Simulation summary

Ba₂H₂Se [#139], +1% biaxial strain in (100), no Poisson relaxation; PET-OMat-S+D3(BJ) (machine-learned potential); energy relative to the unstrained structure 1.303 meV per atom; mean in-plane stress (negative in compression) 0.857 GPa
CdCu₄Sc [#216], +1.2% biaxial strain parallel to (110); optPBE-vdW; theoretical electronic band gap 0.00 eV
scheelite NbO₄Y; HISS; theoretical minimum vertical band gap 6.585 eV; vs measured: NbO4Y (C2/c): optical gap 4.4 eV (luminescence excitation spectrum)
AlScSe₃TeZn [#1]; PBEsol; m_e* 0.50 m_e
Ag₂Mo₂RhRu₃ [#38]; HSE03+SOC; N(E) within ~0.2 eV of E_F 0.550 states/eV per atom
CaZrHf2O7 [C2], +1% biaxial strain in the (001) plane; HSE06; theoretical electronic band gap 6.09 eV
MoRu₂W [#65]; PBEsol; volume per atom 14.4 Å^3/atom
AgCNS [Pnnm], -1.5% biaxial strain in the (001) plane; DD-RSH-CAM; theoretical electronic band gap 4.98 eV; vs measured: AgCNS (C2/c): band gap 3.4 eV (powder, nanostructure, diffuse reflectance)
AsMgSb [#33]; WC; volume per atom 31.0 Å^3/atom
Se₃TeZn₄ [#8]; TASK; hole conductivity effective mass (directional harmonic mean) 0.385 m_e
AlB₂P₃ [#156], under 12 GPa; LDA; volume per atom 12.8 Å^3/atom
Al₂LiTi₃ [#65]; PBEsol; volume per atom 15.7 Å^3/atom
CuGaSSe [#9]; PBEsol+U; volume per atom 19.8 Å^3/atom
Pd₃S₂Sn₂ [#166]; WC; N(E) within ~0.2 eV of E_F 0.432 states/eV per atom
MgSb₂Sn [#122]; r2SCAN; heat of formation -0.21 eV per atom
In₂Se₆Zn₃ [#146]; r2SCAN; static k value 10.3
Cd₂Cl₇K₃ [#139]; SevenNet-0 (machine-learned potential); volume per atom 30.2 Å^3/atom
Al₃Ca₃CuSi₂ [#189]; MACE-MPA-0 (machine-learned potential); single-crystal elastic constant C44 52.05 GPa; Poisson's ratio from the Hill-averaged bulk and shear moduli 0.230; polycrystalline longitudinal elastic wave velocity v_l 6.314 km/s; aggregate shear-wave velocity V_S 3.741 km/s; θ_D^el 455.8 K
Ag₂GeHgS₄ [#121]; PBEsol; volume per atom 22.4 Å^3/atom
L21 GaIr₂Mn; rev-vdW-DF2; magnetic moment 1.01 μ_B/atom
GeSi₄Sn₃ [#8], uniaxial strain ∥ [100]: -3%; PBEsol; N(E) within ~0.2 eV of E_F 0.050 states/eV per atom; energy relative to the unstrained structure 7.700 meV per atom; axial stress under uniaxial loading (tensile positive) -3.234 GPa
Ga2AlAs3 [I-4m2]; CHGNet 0.3.0 (machine-learned potential); volume per atom 23.7 Å^3/atom
Al₄Pt [#166], in the NiAl₄ lattice; LDA; N(E) within ~0.2 eV of E_F 0.352 states/eV per atom
ScZrSi4 [F-43m]; r2SCAN; heat of formation -0.24 eV per atom
MoPt₂ [#71], uniaxial strain ∥ [100]: -1.5%; MEAM (force field); volume per atom 14.8 Å^3/atom; vs measured: unstrained MoPt2 (Immm): volume 15.06 Å³/atom (diffraction)
La₂MgO₆Si [#12]; MS1; volume per atom 11.1 Å^3/atom
LuAgSSe [R-3m], +3% biaxial strain in the (11-20) plane; r2SCAN+D3(BJ); theoretical minimum vertical band gap 1.767 eV
AgGa₂LaZn [#119]; HSEsol; theoretical electronic band gap 0.00 eV
CoRe₂Zn [#99]; TPSS; theoretical electronic band gap 0.00 eV
MAX-phase AlNTi₂, uniaxial strain ∥ [1-100]: -1%; HSE06 (remark: without LO-TO splitting); top zone-centre optical mode 631 cm^-1
Mg6SeS5 [P-62m]; PET-OMat-S+D3(BJ) (machine-learned potential); heat of formation -1.52 eV per atom
Na2BaSiS4 [I-42m]; r2SCAN; heat of formation -1.55 eV per atom